{"formula": "IrNiSi2", "sg": "Pmn21", "xc": "LDA", "near-Fermi-level density of states (DOS, window half-width ≈ 0.2 eV) [states/eV per atom]": 0.175}
{"formula": "GaAl3PSb3", "sg": "Cm", "case": "(010) surface, 8.5 Å film", "xc": "PW91", "valence band maximum below the vacuum level [eV]": 4.84}
{"formula": "Al2CO", "sg": "P-6m2", "case": "V_Al⁰ (next to 3 C and 2 O), 32-atom cell", "xc": "PBEsol", "net spin magnetic moment per cell [Bohr magnetons]": 1, "largest on-site spin moment [Bohr magnetons]": 0.135}
{"formula": "ordered Cd0.5Zn0.5O (11-20)", "sg": "R3m", "case": "5.0 Å film", "xc": "PET-OMat-S (machine-learned potential)", "surface energy [J/m^2]": 0.70}
{"formula": "Bi2Te2Se", "sg": "R-3m", "xc": "rev-vdW-DF2", "theoretical band gap [eV]": 0.00, "experiment": "band gap = 0.3 eV (n-type)"}
{"formula": "CsRbB2C14", "sg": "Imm2", "xc": "PET-OMat-S (machine-learned potential)", "highest Γ-point phonon frequency of the simulation cell [cm^-1]": 1482, "mixing energy relative to CsBC7 and RbBC7 in the Amm2 structure [meV per atom]": 0.307}
{"formula": "NaSi2", "sg": "P4132", "case": "(001) surface, 6.4 Å film", "xc": "PET-OMat-S+D3(BJ) (machine-learned potential)", "surface energy [J/m^2]": 0.71}
{"formula": "Rb2CO3", "sg": "P63/mcm", "xc": "PBEsol", "volume [Å³ per atom]": 17.0, "experiment": "Rb2CO3 (P21/c): volume = 17.97 Å³/atom (diffraction)"}
{"formula": "3C-SiC (110)", "case": "9.2 Å film, hydrogen-capped", "xc": "LDA", "electron affinity χ [eV]": 3.31}
{"formula": "cubic AlP (110)", "case": "13.5 Å film", "xc": "PBE+D3(BJ)", "theoretical minimum direct band gap [eV]": 1.432, "experiment": "bulk AlP (zincblende, F-43m): smallest direct gap = 3.63 eV (4 K, optical)"}
{"formula": "zinc-blende GaN", "sg": "F-43m", "xc": "PBEsol", "theoretical band gap [eV]": 1.73, "experiment": "band gap = 3.3 eV (zincblende, 0 K)"}
{"formula": "HfZrN2", "sg": "P-6m2", "xc": "PBEsol", "near-Fermi-level density of states (DOS, window half-width ≈ 0.2 eV) [states/eV per atom]": 0.259, "polycrystalline shear modulus in the Voigt-Reuss-Hill approximation [GPa]": 166.1, "Young's modulus E in the Hill approximation [GPa]": 414.5, "c11 [GPa]": 528.6, "c12 [GPa]": 152.2, "c13 [GPa]": 135.6}
{"formula": "LaB6 (111)", "sg": "Pm-3m", "case": "9.5 Å film", "xc": "LDA", "near-Fermi-level density of states (DOS, window half-width ≈ 0.2 eV) [states/eV per atom]": 0.086}
{"formula": "LaRu2P2", "sg": "I4/mmm", "case": "(101) surface, 11.3 Å film", "xc": "PBEsol", "work function Φ [eV]": 4.69}
{"formula": "Cd2HgS3", "sg": "P3m1", "case": "Cu_Hg, 1 in 4", "xc": "HSE06", "theoretical largest spacing between adjacent energy levels near the Fermi level [eV]": 1.202, "theoretical energy gap between occupied and unoccupied states [eV]": 0.000}
{"formula": "TaMoTe4", "sg": "P-6m2", "xc": "r2SCAN+rVV10", "near-Fermi-level density of states (DOS, window half-width ≈ 0.4 eV) [states/eV per atom]": 0.406}